compound	symmetry	experimental value	functional	bulk modulus B_0 [GPa]
HfYN2	R-3m	-	r2SCAN meta-GGA	221
RuZr8Y7N16	P-1	-	r2SCAN meta-GGA	215
ZnAg3Mg4	R-3m	-	r2SCAN meta-GGA	67
InAg6Sr2	Cmcm	-	r2SCAN meta-GGA	58
FeCo3B4	Pm	-	r2SCAN meta-GGA	295
WZn3N4	Pmn21	-	r2SCAN meta-GGA	162
Ga2BaTe2Se2	Cccm	-	r2SCAN+rVV10	29
NbMn7Na32O32	P1	-	r2SCAN+U	57
clinopyroxene CoCaSi2O6	-	-	r2SCAN+U	119
MgZnTe2	P-4m2	-	r2SCAN+rVV10	45
La6Ga11TaO28	C2	-	r2SCAN+rVV10	142
HgHfF6	R-3	-	r2SCAN meta-GGA	11
NiBi8Si7O28	P1	-	r2SCAN meta-GGA	72
AlTa3C	Cmcm	-	DFT (PBEsol)	217
GaBiTe2	R-3m	-	r2SCAN+rVV10	39
Ti5Al2	C2/m	-	r2SCAN meta-GGA	111
ordered Ga0.5Al0.5O	R-3m	-	r2SCAN meta-GGA	177
δ′-strontium metasilicate	-	SrSiO3 (Pm-3m): bulk modulus 211 GPa (diamond-anvil cell P-V data)	r2SCAN+rVV10	90
Sc2NiIn2Sn4	Cmmm	-	r2SCAN+rVV10	77
ScCaO2Cl	C2/m	-	r2SCAN meta-GGA	66
Bi2Pt2Pd	R-3m	-	r2SCAN+rVV10	128
ZrBiO4	P-1	-	r2SCAN+rVV10	152
Nb10C7	C2/m	-	DFT-LDA	255
Mo3OsTi4Cu24Se32	I-42m	-	r2SCAN meta-GGA	36
Ga2Pd3Mg	P-3m1	-	r2SCAN meta-GGA	139
In2HgEr	Cmcm	-	r2SCAN+rVV10	71
ZnHg2Te3	Cc	-	r2SCAN+rVV10	46
Ga8Cu4Yb	I4/mmm	-	r2SCAN meta-GGA	97
BeHf6Sb2	P-62m	-	DFT (PBEsol)	129
Zn2CdS3	Cc	-	r2SCAN meta-GGA	72
Zr4Sc5N10	C2/m	-	r2SCAN meta-GGA	216
double perovskite ReBa2LiO6	-	-	r2SCAN+rVV10	100